First-principles data

compound  experiment  method  result
Heusler Ni2ZrSn  -  r²SCAN  longitudinal speed of sound 5.14 km/s
niobium tin carbide MAX phase  Young's modulus 216 GPa  GGA-PBEsol  isotropic shear modulus 89.2 GPa; isotropic Young's modulus 229 GPa; isotropic Poisson's ratio 0.285; elastic constant C11 280 GPa; elastic constant C12 108 GPa; elastic constant C13 137 GPa